| compound | space group | system | method | remark | result | experimental value |
|---|---|---|---|---|---|---|
| Hg4ZnS5 | #160 | - | DFT (LDA) | doubtful: it includes the strain energy of another functional's geometry | formation energy -0.33 eV/atom | - |
| PtSe2 (platinum diselenide) | #58 | - | DFT-PBEsol | - | volume 20.5 Å³/atom | PtSe2 (P-3m1): volume 20.18 Å³/atom (diffraction) |
| Ag3Sb | #59 | +2.25% biaxial strain in the (010) plane | vdW-DF-cx | - | lowest optical phonon at the zone centre (negative if imaginary) 46.95 cm⁻¹ | - |
| A15 vanadium-gallium | - | - | DFT (r2SCAN) | - | density 6.881 g/cm³; mean distance to the nearest neighbour 2.447 Å; lattice constant a 4.754 Å; mean distance from the V site to its 14 nearest neighbours 2.762 Å | density 6.6 g/cm³ (A15 (Cr3Si type)), a = 4.816 Å (A15) |
| Tl2MgSiS4 | #121 | - | hybrid DFT (HSE06) | - | volume 24.5 Å³/atom | - |
| ZrTiZn4 | #47 | - | hybrid DFT (HSE06) | - | calculated band gap 0.00 eV | - |
| rock-salt SrO | Fm-3m | - | hybrid DFT (HSE06) | - | calculated smallest direct gap 4.886 eV | smallest direct gap 5.79 eV (NaCl type, single crystal, 2 K, direct gap at X point) |
| AgPtCu | #129 | - | EAM (force field) | doubtful: it relaxed to a cell whose proportions differ from the given one's by over 8% | bulk modulus 142 GPa | - |
| Ti2Ru3Ga | #123 | - | hybrid DFT (HSE06) | - | calculated band gap 0.00 eV | - |
| BaPtIn5 | #123 | - | MACE-MPA-0 (machine-learned potential) | - | formation energy -0.39 eV/atom | - |
| CaGa2Se4 (calcium selenogallate) | #97 | - | PET-OMAD-S (machine-learned potential) | - | volume 24.2 Å³/atom | CaGa2Se4 (Fddd): volume 25.00 Å³/atom (diffraction) |
| MgPbC4N4S4 | I-4 | on the lattice of MgHgC4N4S4 | hybrid DFT (HSE06) | - | calculated smallest direct gap 3.388 eV | - |
| Sc4GeSe2P | #10 | - | hybrid DFT (HSE06) | - | calculated band gap 0.00 eV | - |
| ZrS3 (zirconium trisulfide) | #11 | +0.75% uniaxial strain along [100] | r²SCAN+D3(BJ) | - | lattice constant a 5.173 Å; lattice constant b 3.630 Å; lattice constant c 8.972 Å; density 3.725 g/cm³; mean distance to the nearest neighbour 2.331 Å; shortest distance from Zr to its first shell of neighbours 2.603 Å | ZrS3 (P21/m): a = 5.124, b = 3.624, c = 8.98 Å (diffraction, on the paper's own axes); unstrained ZrS3 (monoclinic, P21/m): density 3.66 g/cm³ (298 K) |
| CsKH2I4 | #97 | - | hybrid DFT (HSE06) | - | formation energy -0.89 eV/atom | - |
| NaSe (sodium diselenide) | #194 | - | PBE0 | - | calculated smallest direct gap 2.114 eV | - |
| Rh2ZnGe | #123 | - | MACE-MPA-0 (machine-learned potential) | - | formation energy -0.50 eV/atom | - |
| Ca2PdGe | #38 | - | DFT (r2SCAN) | - | resistivity at 300 K 51.4 μΩ cm | - |
| HfSnSe2Te2 | P-3m1 | -2.4% uniaxial strain along [0001] | HSE06+D3(BJ) | - | volume 25.9 Å³/atom | - |
| VIr2Zn | #123 | -2% biaxial strain in the (001) plane | DFT-PBEsol | - | density of states within about 0.2 eV of the Fermi level 0.793 states/eV per atom; mean Fermi velocity 4.951 10⁵ m/s; energy relative to the unstrained cell 9.141 meV/atom; mean in-plane stress, positive in tension -5.277 GPa | - |
| Pb3SiO8 | R-3 | - | hybrid DFT (HSE06) | - | calculated smallest direct gap 0.651 eV | - |
| Fr2MnI2Cl4 | #139 | - | DFT (r2SCAN) | - | formation energy -1.57 eV/atom | - |
| Ga3AlAs2Sb2 | #25 | +1.6% biaxial strain in the (100) plane | hybrid DFT (HSE06) | - | longest distance from Al to its first shell of neighbours 2.659 Å; strain normal to the (100) plane -0.779 % | - |
| VCr2 | #12 | - | r²SCAN+rVV10 | - | density of states within about 0.2 eV of the Fermi level 0.561 states/eV per atom | - |
| Sr4GeS5 | #79 | - | DFT (r2SCAN) | - | formation energy -2.00 eV/atom | - |
| MgSc2HfN4 | #10 | - | DFT-PBEsol | - | volume 11.1 Å³/atom | - |
| BaSrPt | #107 | - | WC | - | density of states within about 0.2 eV of the Fermi level 0.631 states/eV per atom | - |
| Ag4SnSb | #123 | +1.5% biaxial strain in the (110) plane | DFT-PBEsol | without LO-TO splitting | highest zone-center phonon 138 cm-1 | - |
| Ba4Tl3InBiAs3 | #8 | - | DFT-PBEsol | doubtful | static dielectric constant 19.1 | - |
| Ni3Ag | #221 | - | DFT (r2SCAN) | - | magnetic moment 0.44 μB/atom | - |
| Sc2PbSnO6 | R3 | +3% biaxial strain in the (0001) plane | DD-r²SCANH | - | calculated smallest direct gap 4.014 eV | - |
| Ca2Fe4B4ON | #65 | - | DFT (LDA) | doubtful: it includes the strain energy of another functional's geometry | formation energy -0.80 eV/atom | - |